CeIrPt2B [P4mm] by r²SCAN -> atomic volume 15.9 Å³ per atom
LaAgOTe [P4/nmm] by HSE06 -> atomic volume 22.3 Å³ per atom
Sc₂Ti₂O₇ [Fd-3m] by r²SCAN -> atomic volume 10.7 Å³ per atom
α-Ga₂O₃ by r²SCAN+U -> atomic volume 9.6 Å³ per atom [expt.: Ga2O3 (C2/m): volume 10.44 Å³/atom (273 K, diffraction)]